Computed values

When ZrNi6Al (space group No. 123) ((110) biaxial strain, ε = +1.5%) is calculated with r2SCAN-L, the density of states within about 0.2 eV of the Fermi level is 0.760 states/eV per atom.

When KNa2CuO2 (space group No. 107) is calculated with GGA-PBEsol, the lowest optical phonon at the zone centre (negative if imaginary) is 92.86 cm⁻¹.

We ran HISS on Al3Ga2Sb2As3 (space group Cm) (-1% biaxial strain in the (001) plane) and found that its calculated smallest direct gap is 1.932 eV, its energy relative to the unstrained cell is 2.144 meV/atom and its mean in-plane stress, positive in tension is -1.400 GPa.

We ran GGA-PBEsol on CaPbSSe (space group No. 160) and found that its density is 5.797 g/cm³, its mean distance to the nearest neighbour is 2.903 Å, its lattice constant a is 4.152 Å, its lattice constant c is 20.62 Å and its mean distance from the Ca site to its 6 nearest neighbours is 2.893 Å.

We ran DD-RSH-CAM on Y2ScInN4 (space group No. 47) and found that its calculated band gap is 1.7 eV.

When Na2LiOCl (space group P4/mmm) is calculated with MS0, the volume is 15 Å³ per atom.

When SnGeSi4 (space group No. 44) is calculated with TASK, the hole mass (harmonic mean over directions) is 0.169 m_e.

When Nb4Rh4Sn3Sb (space group No. 215) ((111) biaxial strain, ε = -1%) is calculated with r2SCAN+SOC, the density of states within about 0.4 eV of the Fermi level is 0.842 states/eV per atom, the energy relative to the unstrained cell is 3.207 meV/atom and the mean in-plane stress, positive in tension is -2.684 GPa.

When Fr2MoCuI6 (space group No. 225) (under 1 GPa pressure) is calculated with PBEsol+U (remark: not the ground state), the magnetic moment is 0.3 μB per atom.

When CsRbAu2O4 (space group No. 38) (under 2 GPa pressure) is calculated with HSE, the volume is 22 Å³ per atom.

When Ga2B4N3P3 (space group C222) is calculated with r²SCAN (remark: without LO-TO splitting), the highest zone-center phonon is 879 cm⁻¹.

When Sr2Au (space group No. 58) ((010) biaxial strain, ε = +2.4%) is calculated with r2SCAN+SOC, the volume is 42 Å³ per atom.

When potassium iodate (space group No. 31) is calculated with GGA-PBEsol, the volume is 17 Å³ per atom. Measurements on KIO3 (P1) find a volume of 17.76 Å³/atom (diffraction).

We ran PET-OMat-S (machine-learned potential) on Mg2CoAl3 (space group No. 194) and found that its bulk modulus is 84 GPa.

When Te2Se (space group No. 186) (under uniaxial strain of +2% in the [1-100] direction) is calculated with rVV10, the energy relative to the unstrained cell is 1.665 meV/atom and the uniaxial stress, positive in tension is 0.843 GPa.

We ran GGA-PBEsol on Y3CoZn2 (space group No. 123) and found that its magnetic moment is 0.1 μB per atom.

We ran HSE on Na2Li2ZrO4 (space group No. 12) and found that its calculated band gap is 5.1 eV.

We ran GGA-PBEsol on Zr2ZnAl (space group No. 65) and found that its lattice constant a is 6.024 Å, its lattice constant b is 8.026 Å, its lattice constant c is 3.023 Å, its density is 6.243 g/cm³ and its mean distance to the nearest neighbour is 2.929 Å.

We ran Stillinger-Weber (force field) on Hg6S2Te3Se (space group No. 1) and found that its bulk modulus is 50 GPa.

We ran HSE on RbZnScBr6 (space group No. 149) and found that its formation energy is -1.7 eV per atom.

When In2GaAlSb4 (space group No. 8) is calculated with r²SCAN (remark: without LO-TO splitting), the highest zone-center phonon is 305 cm⁻¹.

We ran HSE on Au2Hg2Sc2TeS5 (space group No. 1) (remark: without LO-TO splitting) and found that its highest zone-center phonon is 364 cm⁻¹.

When manganese metagermanate ilmenite is calculated with GGA-PBEsol (remark: without LO-TO splitting), the highest zone-center phonon is 646 cm⁻¹.

When SrRu2O6 (space group No. 162) is calculated with vdW-DF3-opt2, the calculated band gap is 0.0 eV. When it is measured, the band gap is 0.4 eV (single crystal, 10 K, Ru L3 RIXS).